When unstrained FeB (Pnma) is measured, the saturation moment per atom is 0.56 μB (extrapolated to 0 K). DFT (PBE) gives β-FeB in No. 62 (+2.25% strain applied along the [010] axis) a net moment of 0.57 μB/atom.

In the lab, unstrained LiLa2RuO6 (P21/c) shows a volume of 12.20 Å³/atom (diffraction). PET-OMat-S (machine-learned potential) gives LiLa₂RuO₆ in No. 14 (-2.25% (010) biaxial strain) a volume of 12.4 Å³/atom.